Calculated properties

1. BiO2Zr2 in I4/mmm: r2SCAN bulk modulus 142 GPa
2. Y6Fe3Ni in Cm: r2SCAN bulk modulus 54 GPa
3. NbO5V in Pnma: r2SCAN bulk modulus 40 GPa
4. Y3TcO7 in C2221: r2SCAN bulk modulus 153 GPa
5. BrCl7Re2 in P2/c: r2SCAN+rVV10 bulk modulus 17 GPa
6. FeMo3 in Pm-3n: PBEsol bulk modulus 262 GPa
7. TiWN2 in P41: r2SCAN bulk modulus 355 GPa
8. W2MoN6 in Cmcm: r2SCAN bulk modulus 368 GPa
9. Ni3P2Pd in P-62m: r2SCAN bulk modulus 197 GPa
10. Al2O4Pb in Ama2: r2SCAN bulk modulus 74 GPa
11. As2Te3 in P63cm: r2SCAN+rVV10 bulk modulus 15 GPa [measured: As2Te3 (C2/m): bulk modulus = 24 GPa (powder, high-pressure X-ray diffraction)]
12. wurtzite-derived N2SiZn: r2SCAN bulk modulus 214 GPa
13. La2N7NiSr2Ta2 in Immm: PBEsol bulk modulus 119 GPa
14. BiCsMn4Te3 in Amm2: r2SCAN+rVV10 bulk modulus 15 GPa
15. Al6La6O35Re4Sr9 in Immm: r2SCAN bulk modulus 172 GPa
16. CdHgMn2 in P4/mmm: r2SCAN bulk modulus 81 GPa
17. GaO4Ta in I41/a: PBEsol bulk modulus 249 GPa
18. Mn2O8Si3 in P2221: r2SCAN bulk modulus 52 GPa
19. AlMnO3 in P-1: r2SCAN+U bulk modulus 211 GPa
20. Fe17O24 in Pm: r2SCAN+U bulk modulus 169 GPa
21. Lu2Fe4GeSiC2 in Pmma: r2SCAN bulk modulus 146 GPa
22. cristobalite-type AsBO4: r2SCAN+rVV10 bulk modulus 60 GPa [measured: bulk modulus = 49 GPa (powder, high-pressure X-ray diffraction)]
23. zincblende MgSe: r2SCAN bulk modulus 50 GPa [measured: MgSe (Fm-3m): bulk modulus = 62.8 GPa (powder, energy-dispersive X-ray diffraction under pressure)]
24. Ga3La2Mn3Ni4 in P6/mmm: r2SCAN bulk modulus 99 GPa
25. BaHg3Sc2Os2O12 in Pn-3: r2SCAN+rVV10 bulk modulus 186 GPa
26. F5MnNa5O in R3m: r2SCAN+U bulk modulus 58 GPa
27. Al6Cd4Fe4MnS20 in C2: r2SCAN bulk modulus 40 GPa
28. Mn3P2 in P-3m1: r2SCAN bulk modulus 62 GPa
29. Co3CrP2 in P21/m: r2SCAN bulk modulus 208 GPa
30. delafossite CuO2Y in R-3m: r2SCAN bulk modulus 128 GPa
31. N2SeSr2 in I41/amd: r2SCAN bulk modulus 54 GPa
32. Fe3Ge in Pm-3m: r2SCAN bulk modulus 170 GPa